Task: estimate the LDA result for MnP-type IrSi [Pnma, #62].
Answer: density of states within about 0.4 eV of the Fermi level 0.408 states/eV per atom

Task: estimate the rMS-RPBEl result for Ba2Cu2AsSb [Pmma].
Answer: density of states within about 0.4 eV of the Fermi level 0.184 states/eV per atom

Q: What does r2SCAN give for La2Ni2Au [Cmmm, #65]?
A: The density of states within about 0.4 eV of the Fermi level is 0.746 states/eV per atom.

Task: estimate the LDA result for Ni5CuSb2 [R-3m].
Answer: density of states within about 0.4 eV of the Fermi level 0.633 states/eV per atom

Task: estimate the HSE06 result for beta-V2N [P-31m, #162].
Answer: density of states within about 0.4 eV of the Fermi level 0.374 states/eV per atom

Q: What does r2SCAN give for TaTiNbMo3 [P2/m, #10] (SL with (m, n) = (1, 1))?
A: The density of states within about 0.4 eV of the Fermi level is 0.941 states/eV per atom.

Task: estimate the rSCAN result for Mg2Au4AlGa [P-3m1, #164] (SL with (m, n) = (1, 1)).
Answer: density of states within about 0.4 eV of the Fermi level 0.211 states/eV per atom

Q: What does WC give for ω-Ta [P6/mmm]?
A: The density of states within about 0.4 eV of the Fermi level is 1.023 states/eV per atom.

Q: What does LDA give for NbC [P-6m2]?
A: The density of states within about 0.4 eV of the Fermi level is 0.760 states/eV per atom.

Q: What does PBEsol+SOC give for LaYPt4Ga4 [P4mm, #99] (SL with (m, n) = (1, 1))?
A: The density of states within about 0.4 eV of the Fermi level is 0.568 states/eV per atom.

Task: estimate the LDA result for FeCo2Ir2ZnGa2 [P4mm, #99] (SL with (m, n) = (1, 1)).
Answer: density of states within about 0.4 eV of the Fermi level 0.515 states/eV per atom, spin polarisation near the Fermi level -15.89 %, shear modulus (Hill average) 104.0 GPa, Young's modulus (Hill average) 273.6 GPa, highest zone-centre vibration of the computed cell 283.6 cm⁻¹ and largest spin moment on one atom 2.760 μB

Q: What does PBEsol give for Zr3SiB [Cmcm, #63]?
A: The density of states within about 0.4 eV of the Fermi level is 0.768 states/eV per atom.

Task: estimate the HSE06 result for CoMoAs2 [P6_3/mmc, #194].
Answer: density of states within about 0.4 eV of the Fermi level 0.352 states/eV per atom

Task: estimate the PBEsol result for ZrTiAl6 [P4/nmm] (2 + 2 superlattice).
Answer: density of states within about 0.4 eV of the Fermi level 0.326 states/eV per atom

Q: What does HSE06 give for CoGe2 [I4/mcm, #140]?
A: The density of states within about 0.4 eV of the Fermi level is 0.277 states/eV per atom.

Task: estimate the PBEsol result for Ta4VW [Pmmm, #47] (SL with (m, n) = (2, 2)).
Answer: density of states within about 0.4 eV of the Fermi level 1.210 states/eV per atom

Q: What does r2SCAN+D3(BJ)-ATM give for Au2InSn [P-3m1, #164] (SL with (m, n) = (2, 2))?
A: The density of states within about 0.4 eV of the Fermi level is 0.320 states/eV per atom.

Q: What does r2SCAN give for SnGeSi2C2 [Pmm2] (2 + 2 superlattice)?
A: The density of states within about 0.4 eV of the Fermi level is 0.173 states/eV per atom.

Task: estimate the TPSS result for NbNi2 [Immm].
Answer: density of states within about 0.4 eV of the Fermi level 0.748 states/eV per atom

Task: estimate the LDA result for Ta2NbMo3 [R-3m, #166].
Answer: density of states within about 0.4 eV of the Fermi level 0.831 states/eV per atom

Task: estimate the PBEsol result for MnCoSi [P63/mmc].
Answer: density of states within about 0.4 eV of the Fermi level 0.801 states/eV per atom, spin polarisation near the Fermi level -18.21 %, largest spin moment on one atom 2.125 μB, magnetocrystalline anisotropy (positive for an easy axis) -0.032 meV/atom, magnetocrystalline anisotropy per volume (positive for an easy axis) -0.465 MJ/m³ and orbital moment of the most magnetic element 0.013 μB
As measured, MnCoSi (Pnma) has an ordered moment of 2.2 μB (powder, for Mn, neutron diffraction).

Q: What does optB88-vdW give for cubic perovskite BaNbO3?
A: The density of states within about 0.4 eV of the Fermi level is 0.261 states/eV per atom.

Task: estimate the HSE06 result for Sc3CuPt [P2/c, #13] (SL with (m, n) = (2, 2)).
Answer: density of states within about 0.4 eV of the Fermi level 0.531 states/eV per atom

Task: estimate the HSE06 result for Ti4CO2N [P4/mmm, #123] (SL with (m, n) = (2, 2)).
Answer: density of states within about 0.4 eV of the Fermi level 0.366 states/eV per atom

Task: estimate the SCAN result for LaCoGe2Si [I4mm, #107].
Answer: density of states within about 0.4 eV of the Fermi level 0.361 states/eV per atom

Task: estimate the vdW-DF-cx result for NbTaGa [P6_3/mmc, #194].
Answer: density of states within about 0.4 eV of the Fermi level 0.739 states/eV per atom

Task: estimate the r2SCAN result for TiGe [Pnma].
Answer: density of states within about 0.4 eV of the Fermi level 0.411 states/eV per atom

Q: What does r2SCAN give for Ag3Sn [I4/mmm, #139]?
A: The density of states within about 0.4 eV of the Fermi level is 0.278 states/eV per atom.

Q: What does PBEsol give for ZrNb2Cd [P4_2/mmc, #131]?
A: The density of states within about 0.4 eV of the Fermi level is 1.175 states/eV per atom, the shear modulus (Hill average) is 36.33 GPa, the Young's modulus (Hill average) is 100.5 GPa, the elastic constant C11 is 259.3 GPa, the elastic constant C12 is 102.8 GPa and the elastic constant C13 is 81.91 GPa.

Q: What does HSE06 give for RuC [P-6m2, #187]?
A: The density of states within about 0.4 eV of the Fermi level is 0.396 states/eV per atom.

Task: estimate the v2-sregTM result for CuF2 [P4_2/mnm, #136].
Answer: density of states within about 0.4 eV of the Fermi level 0.330 states/eV per atom, spin polarisation near the Fermi level -97.28 % and largest spin moment on one atom 0.777 μB
When CuF2 (monoclinic distorted rutile, P21/c) is measured, the ordered moment is 0.75 μB (for Cu, neutron powder diffraction).

Task: estimate the PBEsol result for ZrScAl [P3m1, #156] (SL with (m, n) = (2, 2)).
Answer: density of states within about 0.4 eV of the Fermi level 1.095 states/eV per atom